DFT results

tetragonal ordered MgIn4.5Ga0.5 in #123, Sn_Mg defect, 1 in every 4 substituted; DFT-PBEsol; density of states within about 0.4 eV of the Fermi level: 0.425 states/eV per atom
SrHfO3 in R-3c, Nb substituting for Hf, 1 in 6; PBEsol+DMFT; largest lasting moment of a d shell in the paramagnet: 0.826 μB; largest instantaneous moment of a d shell: 1.480 μB
monoclinic Sc5NO5(100) surface in #12, 4.7 Å thin film; DFT-HSE06; calculated band gap: 0.00 eV
AgGaS2 in Pna21; DFT-HSE06; calculated band gap: 2.37 eV [measured: AgGaS2 (Pna21): band gap = 2.7 eV (nanostructure, 295 K, optical absorption)]
orthorhombic Y4Zn3Al in #47, neutral C_i defect, pure-element reservoirs, 32-atom supercell; DFT-PBEsol; formation energy: -0.09 eV
hexagonal CrRh5(10-10) surface in #189, 8.0 Å thin film; DFT-r2SCAN; mean distance to the nearest neighbour: 2.559 Å; distance between the film's outermost nuclei: 6.561 Å; shortest distance between two atoms: 2.542 Å
TiSnPtS4Se2 in Cm; PET-OMat-S+D3(BJ) (machine-learned potential) (remark: doubtful: it relaxed to a cell whose proportions differ from the given one's by over 8%); bulk modulus: 45 GPa
orthorhombic Y2GaTe in #63; DFT-PBEsol (remark: without LO-TO splitting); highest zone-center phonon frequency: 187 cm⁻¹
cubic SrPd4Ag in #216; HSE12s; bulk modulus: 97 GPa
orthorhombic Sr2CuF6 in #64, neutral v_Sr defect, pure-element reservoirs, 36-atom supercell; MS0 (remark: doubtful: it includes the strain energy of another functional's geometry); formation energy: 12.06 eV
CaTi2O4 in Cmcm, Pd substituting for Ti, 1 in 12; r2SCAN+SOC; density of states within about 0.4 eV of the Fermi level: 0.373 states/eV per atom
tetragonal Hf5MoFe4(110) surface in #123, 4.4 Å thin film; DFT-PBEsol; work function: 4.02 eV
trigonal HgZn2S3(11-20) surface in #156, 3.9 Å thin film; DFT-r2SCAN; electron affinity: 3.76 eV
trigonal lithium hexafluoroplumbate(11-20) surface in #162, 10.1 Å thin film; DFT-r2SCAN; calculated smallest direct gap: 0.946 eV
rhombohedral RhPt2Sn4(10-11) surface in #166, 3.6 Å thin film; DFT-PBEsol (remark: doubtful: the k-mesh, or the interpolation on it, may be too coarse); density of states within about 0.2 eV of the Fermi level: 0.637 states/eV per atom
rhombohedral Lu2PbCl2 in #166, two-dimensional structure, 2 layers thick; r2SCAN+D3(BJ); cleavage energy: 0.24 J/m²